Formula, Symmetry, Case, Theory, Remark, Result, measured
As3P2SbSc3Ti3, Cm, -, PET-MAD-S 1.6 (machine-learned potential), -, Hill shear modulus 60.94 GPa; isotropic Young's modulus in the Voigt–Reuss–Hill (VRH) scheme 150.7 GPa; Poisson's ratio (Hill) 0.237; polycrystalline P-wave velocity 5.938 km/s; polycrystalline shear wave velocity 3.488 km/s; Debye temperature ΘD from the average sound velocity 431.6 K, -
O8Si2SnZr, I-4, "(001) in-plane biaxial strain of +3%, no out-of-plane cell relaxation", HSE06, -, calculated direct band gap 4.091 eV; optical transition energy (median) 10.62 eV, -
CuInTe2, Pmn2_1, -, r2SCAN, -, d_max from Cu to its first coordination shell 2.639 angstrom, -
cubic Laves phase Al2La, Fd-3m, -, LDA, -, bulk modulus B 75 GPa, bulk modulus = 69 GPa
ZrSn3S8, P3m1, -, r2SCAN+D3(BJ), -, ΔHf -0.90 eV per atom, -
NiPt4, I4/mmm, -, PBEsol, doubtful, net magnetic moment μ 0.25 Bohr magnetons per atom, -
LuCu4, I4/m, -, PBEsol, -, volume per atom 13.9 Å³/atom, -
P2Ru2Sc, I4/mmm, -, LDA (VWN), -, DOS near EF (about ±0.2 eV) 0.410 states/eV per atom, -
N2O2S2Se, C2/c, -, rev-vdW-DF2, -, CBM effective mass 2.44 m_0, -
beta-W-type InNb3, -, -, HSEsol, -, DOS near EF (about ±0.2 eV) 1.057 states/eV per atom, -
Mg3P2, C2/m, (001)-plane biaxial strain: -1.6%, PBEsol, -, calculated direct band gap 1.803 eV, unstrained Mg3P2 (Ia-3): band gap = 1.6 eV (approximate value)
FeGe4La2Pd, Amm2, magnetic moments reversed on every other (100) plane, PBEsol, -, volume per atom 19.8 Å³/atom, -
Fe2O7P2, P2_1/c, -, r2SCAN, -, volume per atom 11.0 Å³/atom, "volume = 10.37 Å³/atom (296 K, diffraction)"
Ge2Ta, Pnma, [100] axis strained uniaxially by +1.5%, r2SCAN, -, lattice constant a 6.581 angstrom; unit cell dimension b 3.467 angstrom; lattice parameter c 8.922 angstrom; density ρ 10.64 g cm⁻³; mean nearest-neighbor separation 2.637 angstrom; minimum first-shell coordination distance d_min of Ta 2.656 angstrom, "unstrained Ge2Ta (CrSi2 type, P6222): density = 11.28 g/cm³ (pycnometric)"
C6H18N8O6Te2, P-1, -, r2SCAN+D3(BJ), -, CBM effective mass 2.59 m_0, -
Co2La3O7, I4/mmm, -, MACE-MPA-0 (machine-learned potential), -, Hill shear modulus 53.93 GPa; isotropic Young's modulus in the Voigt–Reuss–Hill (VRH) scheme 142.3 GPa; second-order elastic constant C11 201.3 GPa; second-order elastic constant C12 95.70 GPa; second-order elastic constant C13 100.9 GPa; second-order elastic constant C33 185.4 GPa, -
Ta7Co6, R-3m, +1% biaxial strain in the (0001) plane, r2SCAN, -, strain perpendicular to the (0001) plane -0.741 %, -
B2 AlIr, Pm-3m, P = 12 GPa, PBEsol, -, volume per atom 12.8 Å³/atom, -
HfNbCGe, P-3m1, +2.4% biaxial strain in the (11-20) plane, r2SCAN, -, DOS near EF (about ±0.2 eV) 0.376 states/eV per atom; energy difference ΔE with respect to the unstrained lattice 16.38 meV atom⁻¹; direction-averaged in-plane stress σip (positive for tension) 7.221 GPa, -
AlPdZn2, P6_3/mmc, -, optB86b-vdW, -, ΔHf -0.38 eV per atom, -
stannite-type Cu2GeSe4Zn, -, [110] axis strained uniaxially by +2%, r2SCAN, -, volume per atom 21.9 Å³/atom, unstrained Cu2GeSe4Zn (I-42m): volume = 21.73 Å³/atom (diffraction)
B2IrPdSc, I-4m2, using the ScIrCoB2 cell parameters, MACE-MPA-0 (machine-learned potential), -, Hill shear modulus 102.7 GPa; isotropic Young's modulus in the Voigt–Reuss–Hill (VRH) scheme 282.8 GPa; second-order elastic constant C11 485.8 GPa; second-order elastic constant C12 418.2 GPa; second-order elastic constant C13 298.8 GPa; second-order elastic constant C33 461.5 GPa, -
AgMg4NiPd2, R-3m, -, r2SCAN, -, volume per atom 15.8 Å³/atom, -
InGa5Te3Se3, Cm, "+1% biaxial strain in the (001) plane, other dimensions held", vdW-DF-cx, -, CBM effective mass 0.26 m_0, -
O2Ti, P6_222, relaxed from P6222, r2SCAN, -, ΔE relative to P63/mmc 3.34 meV atom⁻¹, -
ZrPd2Cu, I4/mmm, -, SevenNet-l3i5 (machine-learned potential), -, ΔHf -0.60 eV per atom, -
FeNbRh2, P4/mmm, -, PBEsol, -, softest optical mode frequency at q = 0 (negative if unstable) 133.6 cm⁻¹, -
AgINi2O6, R3, "(0001) in-plane biaxial strain of +2%, no out-of-plane cell relaxation", r2SCAN, not the ground state, net magnetic moment μ 0.40 Bohr magnetons per atom, -
TiSi3VC5, P3m1, on the lattice of TiSi3TaC5, r2SCAN, -, DOS near EF (about ±0.2 eV) 0.231 states/eV per atom; spin polarization near the Fermi level -35.43 %; maximum local spin moment 0.421 Bohr magnetons, -
GaB3N2P2, -, "sheet, +1% uniaxial strain in its plane, at right angles to a shortest lattice vector", r2SCAN, -, energy difference ΔE with respect to the unstrained lattice 1.185 meV atom⁻¹; 2D uniaxial stress σ (positive in tension) 1.991 N/m, -
CeFN, R-3m, using the ThNF cell parameters, r2SCAN+D3(BJ), -, hole conductivity effective mass (directional harmonic mean) 1.551 m_0, -
LiNbO3-type MgTiO3, R3c, -2% biaxial strain in the (0001) plane, r2SCAN+rVV10, -, volume per atom 9.9 Å³/atom, unstrained MgTiO3 (R-3): volume = 10.26 Å³/atom (diffraction)